PbSi5Ge6 (P3m1)
functional: LDA
density of states within about 0.4 eV of the Fermi level: 0.135 states/eV per atom

Ti3VO8 (Cm)
functional: PET-OMat-S (machine-learned potential)
remark: without LO-TO splitting
top optical phonon: 877 cm-1

Sr2BiH (P4/mmm)
functional: PET-MAD-S 1.6 (machine-learned potential)
energy of formation: -0.90 eV/atom

ThCr2Si2-type KNi2Se2 (I4/mmm)
functional: r²SCAN
volume: 20.0 Å³/atom
experiment: volume = 20.49 Å³/atom (300 K, diffraction)

CdH2O2, 2D sheet
functional: LDA+U
mean electron mass: 0.43 m_e

Ta4WZrC6 (P3m1)
functional: PET-OMAD-S (machine-learned potential)
elastic constant C44: 207.3 GPa

TaTiRu3Co3 (P4mm)
functional: LDA
density of states within about 0.2 eV of the Fermi level: 1.211 states/eV per atom

HfTa2Nb2C5 (R3m)
functional: SevenNet-0 (machine-learned potential)
shear modulus (Hill average): 134.5 GPa
Young's modulus (Hill average): 349.9 GPa
elastic constant C11: 456.6 GPa
elastic constant C12: 186.8 GPa
elastic constant C13: 229.2 GPa
elastic constant C33: 428.2 GPa

MgPb2S2Se (Immm), -1.2% biaxial strain in the (001) plane
functional: GGA-PBE
remark: doubtful
static permittivity: 71.8

Ta2O5 (Pmm2), +1.5% [100]/[001] shear strain
functional: GGA-PBEsol
energy relative to the unstrained cell: 0.629 meV/atom
shear stress: 1.084 GPa

HfTa2WC4 (R3m)
functional: MACE-MPA-0 (machine-learned potential)
energy of formation: -0.57 eV/atom

BiIr2NbS8 (Pmn21)
functional: PET-MAD-S 1.6+D3(BJ) (machine-learned potential)
lowest optical phonon at the zone centre (negative if imaginary): 20.45 cm⁻¹

La2LuAl3O9 (Cmmm)
functional: r²SCAN
computed band gap: 3.84 eV

AgCu2Sb (F-43m), at 2 GPa
functional: PET-MAD-S 1.6 (machine-learned potential)
lowest optical phonon at the zone centre (negative if imaginary): 55.00 cm⁻¹

ordered W0.5Mo0.5Te2, 2D sheet
functional: PBE0@PBE
ionization energy: 5.28 eV

MnFe3Pt4 (I4/mmm)
functional: GGA-PBE
remark: not the ground state
energy of formation: -0.24 eV/atom

thortveitite (Sc2Si2O7) (C2/m), +2% biaxial strain in the (001) plane
functional: GGA-PBE
mean electron mass: 2.13 m_e

Sn2BiTaO6 (I4/m)
functional: LDA
remark: without LO-TO splitting
top optical phonon: 788 cm-1

NbBi (I41md), +1.6% (001) biaxial strain
functional: PW91
computed band gap: 0.00 eV

TaS2, 2D sheet, both in-plane lattice constants changed by -1.6%
functional: PW91
density of states within about 0.2 eV of the Fermi level: 0.724 states/eV per atom

TiMo2Si2C5 (R3m)
functional: MACE-MPA-0 (machine-learned potential)
volume: 12.0 Å³/atom

m-Li2ZrO3, -1.5% (001) biaxial strain
functional: MACE-MPA-0+D3(BJ) (machine-learned potential)
energy relative to the unstrained cell: 3.512 meV/atom
mean in-plane stress, positive in tension: -3.836 GPa

Co3Ir (Pmm2)
functional: GGA-PBEsol
energy of formation: 0.02 eV/atom

Rb2PtF6 (P-3m1)
functional: GGA-PBE
lowest optical phonon at the zone centre (negative if imaginary): 49.93 cm⁻¹
mean electronic relative permittivity: 2.328
long-wavelength refractive index (mean over directions): 1.526
birefringence (extraordinary less ordinary index): -0.039
experiment: refractive index = 1.508 (single crystal, least principal value)

IrCo (P63/mmc), +3.6% (0001) biaxial strain
functional: rSCAN
remark: not the ground state
largest spin moment on one atom: 2.236 μB

IrSn2 (Fm-3m)
functional: GGA-PBE
density of states within about 0.2 eV of the Fermi level: 0.427 states/eV per atom
mean Fermi velocity: 7.691 10⁵ m/s

Mg2Pb3Se5 (I4/mmm), ε_[100] = +1.6%, uniaxial
functional: optB88-vdW
computed band gap: 0.56 eV

Na4Cr4PAs3 (Pmm2)
functional: GGA-PBE
net moment: 0.75 μB/atom

Sr2TiN2Br2 (I4/mmm), pressure: 20 GPa
functional: GGA-PBEsol
lattice constant a: 3.941 Å
lattice constant c: 14.20 Å
density: 6.188 g/cm³
mean distance to the nearest neighbour: 2.304 Å
shortest distance from Sr to its first shell of neighbours: 2.500 Å
longest distance from Sr to its first shell of neighbours: 2.500 Å

Cs2AgInF6 (Fm-3m), on the lattice of Cs2NaInF6
functional: PBE0
computed smallest direct gap: 4.665 eV

Mg3HgS3Se (Pm)
functional: GGA-PBEsol
mean electron mass: 0.18 m_e

ordered In0.375Al0.625Sb (Cm), +2% (010) biaxial strain
functional: GGA-PBEsol
lattice constant a: 29.70 Å
lattice constant b: 4.403 Å
lattice constant c: 7.839 Å
density: 4.727 g/cm³
mean distance to the nearest neighbour: 2.715 Å
shortest distance from Sb to its first shell of neighbours: 2.682 Å